| Crystal | Space group | Case | Functional | Calculated bandgap [eV] | measured |
|---|---|---|---|---|---|
| La<sub>3</sub>AsS<sub>3</sub> | P2<sub>1</sub>/m, No. 11 | -0.8% uniaxial strain along [001] | SCAN0 | 1.68 | - |
| BaCaMg4P4 | Cmmm | - | HSE | 1.22 | - |
| Al3N2As | Cmc21 | +0.75% biaxial strain in the (001) plane | HSE | 2.68 | - |
| PtS2 | P21/c | - | HSE | 2.41 | PtS2 (P-3m1): band gap 0.95 eV |
| aluminium arsenate | C222<sub>1</sub>, No. 20 | -3% biaxial strain in the (001) plane, other dimensions held | HSE | 6.24 | - |
| AuSnBi | I4mm, No. 107 | - | BEEF-vdW | 0.00 | - |
| SrMgPd2Hg | I-4m2 | on the lattice of SrMgPd2Zn | r2SCAN+SOC | 0.00 | - |
| β-acetonitrile (methyl cyanide) | - | +4.5% uniaxial strain along [010] | M06 | 8.91 | - |
| Mg<sub>2</sub>ScMoO<sub>6</sub> | C2/m, No. 12 | - | PBEsol+DMFT | 0.00 | - |
| Cd<sub>4</sub>ZnO<sub>5</sub> | R3m, No. 160 | at 2 GPa | HSE | 1.06 | Cd0.8Zn0.2O (alloy, Fm-3m): optical gap 2.52 eV (film, Optical gap) |
| Ti<sub>2</sub>Pt<sub>3</sub>Ni<sub>3</sub> | Pmmm, No. 47 | - | HSE | 0.00 | - |
| CdHgSeTe | Pmm2 | +3% biaxial strain in the (010) plane, other dimensions held | LAK | 0.00 | - |